Compound  Space group  Case  measured  Theory  Remark  Result
CsCl-type cesium iodide  Pm-3m, #221  -  volume 47.62 Å³/atom (diffraction)  MS2  -  volume 49.1 Å³/atom
Zn2Hg2Se3Te  Pm, #6  -1.2% [100] uniaxial strain  -  DFT (PBEsol)  -  longest distance from Te to its first shell of neighbours 2.748 Å; mean transverse strain 0.394 %
wolframite-type manganese tungstate  -  biaxially strained by +4.5% in the (100) plane  unstrained MnWO4 (wolframite, monoclinic P2/c): ordered moment 4.5 μB (for Mn, 9 K, neutron diffraction)  r²SCAN+rVV10  -  hole mass (harmonic mean over directions) 1.107 m_e; largest spin moment on one atom 4.477 μB
FeIr  R-3m, #166  biaxially strained by +3% in the (0001) plane  -  DFT (PBEsol)  doubtful: the average over energy may be far from the value at the Fermi level itself, and can even change the other way  density of states within about 0.4 eV of the Fermi level 0.964 states/eV per atom
silicon (Si)  C2/m, #12  -  Si (Fd-3m): volume 20.02 Å³/atom (298 K, diffraction)  optB86b-vdW  -  volume 21.1 Å³/atom
ordered In0.5Sc0.5N  P-4m2, #115  constrained to the GaScN2 lattice  -  DFT (PBEsol)  without LO-TO splitting  top optical phonon 704 cm-1
CdZnTe2  P-4m2  -  -  DFT (r2SCAN)  -  calculated smallest direct gap 1.231 eV
Bi2GaSbTe6  -  sheet, on the lattice of Bi2InSbTe6  -  hybrid DFT (HSE06)  -  ionization energy 5.38 eV
Mg2CdZn3Te6  P3m1, #156  -  -  MACE-MPA-0 (machine-learned potential)  -  shear modulus (Hill average) 15.89 GPa; Young's modulus (Hill average) 42.07 GPa; elastic constant C11 62.20 GPa; elastic constant C12 31.84 GPa; elastic constant C13 23.82 GPa; elastic constant C33 75.16 GPa
gallium antimonide (GaSb)  -  -  -  PET-MAD-S 1.6 (machine-learned potential)  -  volume 28.9 Å³/atom
NbVN2  Pmm2, #25  biaxially strained by +1.6% in the (001) plane  -  AM05  -  density of states within about 0.2 eV of the Fermi level 0.129 states/eV per atom
La2ZnPbSi2  Imm2, #44  -  -  DFT (PBEsol)  -  volume 23.8 Å³/atom
HfZrO4  Cmmm  -  -  DFT (PBEsol)  -  volume 12.5 Å³/atom
Hf2CuAl3  Cm  -2% biaxial strain in the (001) plane  -  DFT (PBE)  -  density of states within about 0.2 eV of the Fermi level 0.376 states/eV per atom
HgPNI2  Amm2  -  -  HSE06@PBE  -  calculated smallest direct gap 2.125 eV
Ag2InAlSe4  Ama2, #40  -  -  DFT (PBEsol)  -  density 5.428 g/cm³; mean distance to the nearest neighbour 2.461 Å; lattice constant a 8.476 Å; lattice constant b 8.439 Å; lattice constant c 11.52 Å